DFT results

crystal & symmetry & system & theory & result & experiment \\
\hline
manganese ditelluride (MnTe$_2$) & Pa$\bar{3}$ & - & BLYP & density of states within about 0.4 eV of the Fermi level 0.818 states/eV per atom; spin polarisation near the Fermi level -71.29 %; largest spin moment on one atom 1.286 μB & ordered moment = 4.28 μB (for Mn, at 4 K) \\
Ca$_2$PdAl$_3$ & R$\bar{3}$m & neutral Ca vacancy, 24-atom cell & PBEsol & density of states within about 0.4 eV of the Fermi level 0.486 states/eV per atom & - \\
Ba$_2$Zn$_3$Ga$_4$Sn & P$\bar{4}$m2 & neutral Ga vacancy (site 2 of 3), 30-atom cell & optB88-vdW & density of states within about 0.4 eV of the Fermi level 0.359 states/eV per atom & - \\
Fe$_5$Pt$_6$Ni & Cmmm & neutral Fe vacancy (site 1 of 3), 36-atom cell & HSE06 & density of states within about 0.4 eV of the Fermi level 0.291 states/eV per atom; spin polarisation near the Fermi level -30.53 %; net spin moment of the cell 58.49 μB; largest spin moment on one atom 3.709 μB & - \\
MnFeGe & Pnma & Si substituting for Ge, 12.5% Si & HSE06 & density of states within about 0.4 eV of the Fermi level 0.281 states/eV per atom; spin polarisation near the Fermi level -0.16 %; net spin moment of the cell 44.48 μB; largest spin moment on one atom 3.607 μB & - \\
WPd$_3$ & I4/mmm & - & HSE06 & density of states within about 0.4 eV of the Fermi level 0.477 states/eV per atom & - \\
PdAuNiSn$_2$ & P3m1 & Pb at the Sn position (next to 3 Ni and 3 Pd), 1 in 12 & r2SCAN & density of states within about 0.4 eV of the Fermi level 0.357 states/eV per atom & - \\
Pd$_3$Al & P4/mbm & Si at the Al position, 1 in 8 & HISS & density of states within about 0.4 eV of the Fermi level 0.263 states/eV per atom & - \\
BaCo$_2$Ge$_2$ & I4/mmm & Zn at the Co position, 10% Zn & HSE06 & density of states within about 0.4 eV of the Fermi level 0.293 states/eV per atom & - \\
La4Fe2AlGaC2 & I4/mmm & - & r2SCAN+rVV10 & density of states within about 0.4 eV of the Fermi level 0.727 states/eV per atom; spin polarisation near the Fermi level -3.15 %; largest spin moment on one atom 1.948 μB & - \\
Ca2AgAl7 & C222 & Cd substituting for Al (site 4 of 5), 1 in 21 & LDA & density of states within about 0.4 eV of the Fermi level 0.286 states/eV per atom & - \\
Mg$_{12}$PtIn$_3$ & P4/mmm & Hg at the In position (site 2 of 2), 1 in 6 & r2SCAN & density of states within about 0.4 eV of the Fermi level 0.385 states/eV per atom & - \\
TaNb$_2$WS$_8$ & Pmm2 & P at the S position (next to 1 Nb and 2 Ta), 1 in 16 & rVV10 & density of states within about 0.4 eV of the Fermi level 0.573 states/eV per atom & - \\
B20 nickel monosilicide & - & Co at the Ni position, 12.5% Co & r2SCAN & density of states within about 0.4 eV of the Fermi level 0.301 states/eV per atom & - \\
La$_5$Zn$_2$Sn & I4/mcm & - & r2SCAN & density of states within about 0.4 eV of the Fermi level 1.088 states/eV per atom & - \\
TiMo$_2$GaC$_2$ & P6$_3$/mmc & neutral antisite Ga on the Ti sublattice, 48-atom cell & HSE06 & density of states within about 0.4 eV of the Fermi level 0.338 states/eV per atom & - \\